rev-vdW-DF2 run on ordered W₀.₂₅Mo₀.₇₅S₀.₅Te₁.₅ in No. 44 (remark: doubtful) finished: hole effective mass m_h* harmonically averaged over directions = 1.905 mₑ
SevenNet-l3i5+D3(BJ) (machine-learned potential) run on ScIn2GaO6 in R3 finished: bulk modulus = 171 GPa
r2SCAN run on AgIn₂Sn₂ in No. 107, -2.25% biaxial strain parallel to (001) (remark: doubtful: this method may have relaxed the cell to another structure than the given one) finished: DOS within ~0.2 eV of E_F = 0.403 states/eV per atom, energy relative to the unstrained structure = 0.355 meV per atom, ⟨σ_∥⟩ (tension positive) = -0.779 GPa
PBEsol+U run on ZnSn₃O₄, nanosheet finished: calculated smallest direct gap = 2.656 eV
PBE+U run on Gd₃Pd₂SiAs₂ in No. 63 finished: volume = 21 Å^3/atom
PET-OMAD-S (machine-learned potential) run on half-Heusler TiPtGe in No. 216, under uniaxial strain of +1.6% in the [001] direction (remark: without LO-TO splitting) finished: top zone-centre optical mode = 245 1/cm
PBEsol run on MgZr in No. 187 (remark: doubtful) finished: average Fermi velocity = 3.737 10⁵ m/s
PET-MAD-S 1.6 (machine-learned potential) run on ordered In₀.₅Ga₀.₂₅Al₀.₂₅Sb in No. 160 finished: isotropic shear modulus μ (Hill approximation) = 23.02 GPa, Hill Young's modulus E_H = 59.01 GPa, elastic constant C11 = 79.21 GPa, elastic constant C12 = 29.39 GPa, elastic constant C13 = 25.39 GPa, elastic constant C33 = 86.98 GPa
r2SCAN run on Zr3NbC4 in R-3m finished: volume = 13 Å^3/atom
rev-vdW-DF2 run on Mg2Br3F, sheet (remark: doubtful) finished: electron affinity (EA) = 4.1 eV
r²SCAN+rVV10 run on NbCo₂Pt in No. 123 finished: net magnetization = 0.2 μ_B/atom
PBE run on ordered BaTiSe₁.₅Te₁.₅ in No. 187, under an applied pressure of 2 GPa (remark: doubtful) finished: DOS within ~0.2 eV of E_F = 0.434 states/eV per atom
PBEsol run on ordered CdS₀.₅Se₀.₂₅Te₀.₂₅ in No. 65 finished: ΔE_f = -0.4 eV atom⁻¹
LDA run on Ti₃Sn in No. 221 finished: DOS within ~0.2 eV of E_F = 1.454 states/eV per atom, average Fermi velocity = 1.862 10⁵ m/s
PBEsol run on ordered Mg₀.₇₅Zn₀.₂₅O in No. 65 (remark: without LO-TO splitting) finished: top zone-centre optical mode = 557 1/cm
SevenNet-l3i5 (machine-learned potential) run on AgCuAl₄ in No. 123 (remark: without LO-TO splitting) finished: top zone-centre optical mode = 308 1/cm
PBE run on wurtzite GaP, under uniaxial strain of +2.4% in the [11-20] direction finished: average Poisson strain = -0.496 %
r2SCAN run on TiNbSiGe in Pmm2, +1% biaxial strain in the (001) plane finished: calculated VBM–CBM gap = 0.0 eV
PBEsol run on SnZn₄SSe₄ in No. 12 finished: ΔE_f = -0.4 eV atom⁻¹
SevenNet-0 (machine-learned potential) run on Cu₂HgSnS₄ in No. 31 finished: relative energy vs. the I-42m polymorph = -0.44 meV per atom
PET-OMat-S (machine-learned potential) run on ordered Na₀.₅Li₀.₅NbO₃ in No. 146, -2.4% biaxial strain parallel to (0001) finished: energy relative to the unstrained structure = 8.145 meV per atom, ⟨σ_∥⟩ (tension positive) = -4.760 GPa
LDA run on Pt₆Ge₂Si in No. 189, under uniaxial strain of -1% in the [1-100] direction finished: average Poisson strain = 0.453 %
PBEsol run on Fe in No. 229, initial structure: Fmmm finished: net magnetization = 2.1 μ_B/atom [observed: saturation moment per atom = 2.2 μB (bulk)]
PBE+D3(BJ) run on CdSnS3 in R3m, +1.5% uniaxial strain along [1-100] finished: cell parameter a = 3.881 Å, c lattice constant = 25.18 Å, calculated density = 5.018 g/cm³, mean distance to the closest neighbouring atom = 2.562 Å, minimum first-shell distance around S = 2.455 Å, longest center-to-vertex distance in the S coordination polyhedron = 3.216 Å
r2SCAN run on MgCd₅S₃Se₃ in No. 156 finished: volume = 27 Å^3/atom
SevenNet-l3i5 (machine-learned potential) run on MgInCH in No. 123 (remark: without LO-TO splitting) finished: top zone-centre optical mode = 708 1/cm
rev-vdW-DF2 run on InB2N3 in P3m1 finished: DOS within ~0.4 eV of E_F = 0.202 states/eV per atom
PBEsol run on YPb₃ in No. 221, under an applied pressure of 10 GPa finished: cell parameter a = 4.595 Å, calculated density = 12.16 g/cm³, mean distance to the closest neighbouring atom = 3.249 Å, average distance from the Pb site to its 12 nearest neighbors = 3.249 Å [observed: YPb3 (Pm-3m) at ambient pressure: a = 4.813 Å (experimental value quoted from Havinga et al. 1970)]
PBE run on Nb3Ir in Pm-3n (remark: doubtful: it includes the strain energy of another functional's geometry) finished: ΔE_f = -0.4 eV atom⁻¹
PBE run on Ti3Co3GeSi2 in P-6, -1.2% uniaxial strain along [1-100] finished: DOS within ~0.2 eV of E_F = 0.702 states/eV per atom
PBEsol run on ordered In₀.₂₅Al₀.₇₅As₀.₅P₀.₅ in No. 5 (remark: doubtful) finished: average electron effective mass = 0.34 mₑ
PBE run on Ru₂CoNi in No. 123 (remark: doubtful) finished: c lattice constant = 5.493 Å